Computed values

* α-WCl$_6$: GGA-PBE V/N 35 A^3/atom; vs measured: volume 25.50 Å³/atom (diffraction)
* Yb2CdS4 [Fd-3m]: HSE06+D3 V/N 24 A^3/atom; vs measured: volume 24.24 Å³/atom (diffraction)
* monoclinic I6 Pb5 S2 [C2/m]: HSE V/N 38 A^3/atom; vs measured: volume 35.26 Å³/atom (diffraction)
* L21 Pd$_2$ZrAl: r2SCAN-L V/N 17 A^3/atom
* O1 Zn1: r²SCAN V/N 12 A^3/atom; vs measured: volume 11.80 Å³/atom (diffraction)
* orthorhombic Cs1 Gd1 Te3 Zn1 [Cmcm]: r2SCAN+rVV10 V/N 36 A^3/atom; vs measured: volume 35.98 Å³/atom (153 K, diffraction)
* tetragonal PtS: r2SCAN-L V/N 19 A^3/atom; vs measured: volume 18.36 Å³/atom (diffraction)
* C15 HoRh$_2$: optB86b-vdW V/N 17 A^3/atom; vs measured: volume 17.06 Å³/atom (diffraction)